Simulation summary

1. monoclinic In2GaAlO6 (Cm, no. 8): DFT-PBEsol atomic volume 11.4 Å3/atom
2. B4 MgS: DFT (r2SCAN) atomic volume 22.7 Å3/atom; vs experiment: MgS (Fm-3m): volume = 17.61 Å³/atom (diffraction)
3. wurtzite ZnS (P63mc), +1.5% biaxial strain in the (10-10) plane: PET-MAD-S 1.6 (machine-learned potential) atomic volume 20.0 Å3/atom; vs experiment: unstrained ZnS (P63mc): volume = 19.81 Å³/atom (diffraction)
4. Si5C7 (Cm), -1% biaxial strain in the (010) plane: DFT-PBEsol atomic volume 10.2 Å3/atom
5. rhombohedral InGaPAs (R3m, no. 160): DFT (LDA) atomic volume 23.5 Å3/atom
6. hexagonal Sr6GaN5 (P63/mcm, no. 193), biaxially strained by +3% in the (0001) plane: SevenNet-l3i5+D3(BJ) (machine-learned potential) atomic volume 21.6 Å3/atom; vs experiment: unstrained Sr6GaN5 (P63/mcm): volume = 20.85 Å³/atom (173 K, diffraction)
7. rock salt HfN: DFT-PBE atomic volume 11.6 Å3/atom; vs experiment: volume = 11.53 Å³/atom (diffraction)
8. CsCl-type KI: DFT-PBE atomic volume 41.0 Å3/atom; vs experiment: KI (Fm-3m): volume = 44.09 Å³/atom (diffraction)
9. delta-Ni2Si: DFT-PBE atomic volume 11.0 Å3/atom; vs experiment: volume = 10.92 Å³/atom (diffraction)
10. orthorhombic ZrSi2O6 (C222, no. 21): PET-OMAD-S (machine-learned potential) atomic volume 17.1 Å3/atom
11. PbSiGe2 (P3m1), -2% biaxial strain in the (11-20) plane: DFT-PBEsol atomic volume 25.4 Å3/atom
12. rock salt AgF (Fm-3m, no. 225): PBE+SOC atomic volume 15.8 Å3/atom; vs experiment: volume = 14.89 Å³/atom (diffraction)
13. tetragonal Nb5Cu4Si4 (I4/m, no. 87), biaxially strained by -0.5% in the (001) plane: MACE-MPA-0 (machine-learned potential) atomic volume 14.4 Å3/atom; vs experiment: unstrained Nb5Cu4Si4 (I4/m): volume = 14.38 Å³/atom (diffraction)
14. cubic FeTe (F-43m, no. 216): SevenNet-0 (machine-learned potential) (remark: not the ground state) atomic volume 26.7 Å3/atom; vs experiment: FeTe (P63/mmc): volume = 17.67 Å³/atom (diffraction)
15. InS (P-6m2): PET-MAD-S 1.6+D3(BJ) (machine-learned potential) atomic volume 26.2 Å3/atom; vs experiment: InS (Pnnm): volume = 23.29 Å³/atom (diffraction)
16. hexagonal Nb5N6 (P63/mcm, no. 193): DFT (r2SCAN) atomic volume 11.1 Å3/atom; vs experiment: volume = 11.02 Å³/atom (diffraction)
17. tetragonal InMn2AlSn2 (P4mm, no. 99), spins antiparallel between neighbouring (100) planes: DFT-PBE atomic volume 20.0 Å3/atom
18. AuSb3 (P4/mmm): DFT-PBE atomic volume 28.3 Å3/atom; vs experiment: AuSb3 (Im-3m): volume = 28.09 Å³/atom (diffraction)
19. gray tin (Sn), P = 1.5 GPa: GFN1-xTB (tight binding) atomic volume 33.6 Å3/atom; vs experiment: Sn (Fd-3m) at ambient pressure: volume = 34.19 Å³/atom (diffraction)
20. rhombohedral EuZnS2 (R-3m, no. 166): MACE-MPA-0 (machine-learned potential) atomic volume 21.0 Å3/atom
21. Sr2PdHgO4 (P4/mmm): DFT-PBEsol atomic volume 17.7 Å3/atom
22. rock salt BaSe: PBE+D3(BJ) atomic volume 35.8 Å3/atom; vs experiment: volume = 35.94 Å³/atom (diffraction)
23. tetragonal TaAs (I41md, no. 109): DFT-PBE atomic volume 17.6 Å3/atom
24. monoclinic ZrSnTe4 (P2/m, no. 10), +1% axial strain in the [001] direction: PBE+D3(BJ) atomic volume 30.6 Å3/atom
25. WMoP2I2 (Pmc21): rev-vdW-DF2 atomic volume 22.1 Å3/atom
26. hexagonal ordered W0.5Mo0.5O2 (P-6m2, no. 187): rev-vdW-DF2 atomic volume 11.5 Å3/atom
27. wurtzite CdO (P63mc, no. 186): SevenNet-0 (machine-learned potential) atomic volume 17.0 Å3/atom; vs experiment: CdO (Fm-3m): volume = 12.94 Å³/atom (diffraction)
28. orthorhombic ZrSi (Cmmm, no. 65): PET-OMAD-S (machine-learned potential) atomic volume 17.5 Å3/atom; vs experiment: ZrSi (Cmcm): volume = 17.49 Å³/atom (diffraction)
29. L12 ZrRh3 (Pm-3m): DFT-PBEsol atomic volume 14.9 Å3/atom; vs experiment: volume = 15.14 Å³/atom (diffraction)
30. tetragonal MnFePtPd (P4mm, no. 99): DFT-PBE (remark: not the ground state) atomic volume 14.7 Å3/atom
31. trigonal Fe8PtNi3 (P-3m1, no. 164), -0.75% axial strain in the [0001] direction: MACE-MPA-0 (machine-learned potential) atomic volume 12.3 Å3/atom
32. trigonal HfZr2S6 (P-3m1, no. 164): DFT (LDA) atomic volume 18.0 Å3/atom